one-dimensional long-period superstructure Cu$_3$Pd (P4/mmm), at 4.5 GPa / DFT-PBEsol / volume 12 Å³/atom; vs measured: Cu3Pd (P4mm) at ambient pressure: volume = 12.61 Å³/atom (diffraction)
hexagonal ordered GaSe$_{0.5}$S$_{0.5}$ (P$\bar{6}$m2), -1.6% uniaxial strain along [11-20] / PBE+D3(BJ) / energy relative to the unstrained cell 1.892 meV/atom / uniaxial stress, positive in tension -1.542 GPa
Co3Ag3In2Bi2 (Pmm2) / DFT-PBE / net moment 0.3 μB/atom
MoS$_2$, two-dimensional (2D) nanosheet, -2.4% biaxial strain in its plane / HSE06@PBE / electron affinity 3.6 eV
CoH (Fm-3m) / DFT-r2SCAN / elastic Debye temperature 704.8 K
TiRuNiGa (P4mm) / DFT-PBE (remark: doubtful: it includes the strain energy of another functional's geometry) / energy of formation -0.5 eV/atom
monoclinic Ge$_2$Sc$_2$S$_2$Te$_3$ (Cm), at 3 GPa / WC / mean electron mass 0.47 m_e
hexagonal Mn$_2$PI (P$\bar{6}$m2) / PET-OMat-S (machine-learned potential) (remark: not the ground state) / bulk modulus 19 GPa